Ag2SrGeSeS3 (#1) by DFT (r2SCAN) → volume 23 Å³/atom
CsFeF3 (C2/c) by r²SCAN+U → volume 16 Å³/atom [observed: CsFeF3 (P63/mmc): volume 16.31 Å³/atom (diffraction)]
Cr3P4O14 (#2) by r²SCAN+U → volume 11 Å³/atom
langasite-type Zn3La3SbSi2O14 by DFT (r2SCAN) → volume 13 Å³/atom